Al3Cr4Nb (P4/mmm) by r²SCAN → lowest optical phonon at the zone centre (negative if imaginary) 118.1 cm⁻¹
Au3Na2KAsP (Cm), Cm atomic arrangement by PET-OMat-S (machine-learned potential) → transverse speed of sound in a polycrystal 1.149 km/s, elastic Debye temperature 132.5 K
VZrS2Se2 (P-6m2), in the unit cell of MoVS2Se2 by rVV10 → magnetic moment 0.1 μB/atom
scheelite-type CaSeO4, in the unit cell of CaMoO4 by AM05 → calculated smallest direct gap 3.570 eV
AgCo4 (I4/m) by PET-OMat-S (machine-learned potential) → volume 12 Å³/atom
InSbSe3 (Cc) by HSEsol → calculated band gap 1.1 eV [experiment: InSbSe3 (Pnma): band gap 0.92 eV (optical measurement)]
Ga2B6N5P3 (P3m1) by GFN1-xTB (tight binding) → calculated smallest direct gap 0.860 eV
PbGe4SiN8 (I-4), -1.6% [001] uniaxial strain by r²SCAN → energy relative to the unstrained cell 1.501 meV/atom, uniaxial stress, positive in tension -2.373 GPa
PbCa2CuSi2O8 (P-3m1) by MACE-MPA-0 (machine-learned potential) → lowest optical phonon at the zone centre (negative if imaginary) -161.1 cm⁻¹
AlAg3Pd4 (I4/mmm), in the unit cell of Pd4Zn3Al by HSE → density of states within about 0.2 eV of the Fermi level 0.249 states/eV per atom
Al2TeSe (P-6m2) by PBEsol+D3(BJ) (remark: doubtful: it includes the strain energy of another functional's geometry) → formation energy -0.4 eV/atom
Ge3Te4 (R-3m), at 4 GPa by r²SCAN+rVV10 → density of states within about 0.2 eV of the Fermi level 0.467 states/eV per atom
PtHf2Zr2Se10 (P3m1) by DFT-LDA (remark: doubtful: it includes the strain energy of another functional's geometry) → formation energy -1.1 eV/atom
Fe5Ca (P6/mmm) by BEEF-vdW → magnetic moment 1.9 μB/atom
L12-ordered PtFe3 by GGA-PBEsol → density of states within about 0.2 eV of the Fermi level 1.116 states/eV per atom, mean Fermi velocity 3.200 10⁵ m/s, spin polarisation near the Fermi level -46.14 %, largest spin moment on one atom 2.688 μB [experiment: ordered moment 2.7 μB (for Fe)]
CdNa2GeS4 (I-42m) by r²SCAN → hole mass (harmonic mean over directions) 1.459 m_e
VSi2C3 (P3m1), at a pressure of 6 GPa by r²SCAN → density of states within about 0.4 eV of the Fermi level 0.224 states/eV per atom
Cd2GeSiN4 (I-42m), +3% biaxial strain in the (001) plane, other dimensions held by GGA-PBEsol (remark: doubtful: the gap is so narrow that the bands may be inverted) → hole mass (harmonic mean over directions) 1.483 m_e
V2NbS2Se4 (P3m1), ferromagnetic order by DFT-LDA (remark: doubtful) → magnetic moment 0.2 μB/atom
Ni6PdIr2Fe3 (Pmm2) by HSE → density of states within about 0.4 eV of the Fermi level 0.294 states/eV per atom, spin polarisation near the Fermi level -9.45 %, largest spin moment on one atom 3.596 μB
TlRb2As (Amm2) by WC → calculated band gap 0.3 eV
Al2Ag3Ta (P63/mmc) by r²SCAN+rVV10+SOC → volume 17 Å³/atom
AgV3 (Pm-3m), at a pressure of 5 GPa by GGA-PBEsol → density of states within about 0.2 eV of the Fermi level 1.597 states/eV per atom, mean Fermi velocity 2.499 10⁵ m/s
C10H6F6N2O2 (P-1), at a pressure of 2 GPa by HSE06+D3(BJ) → electron effective mass 1.91 m_e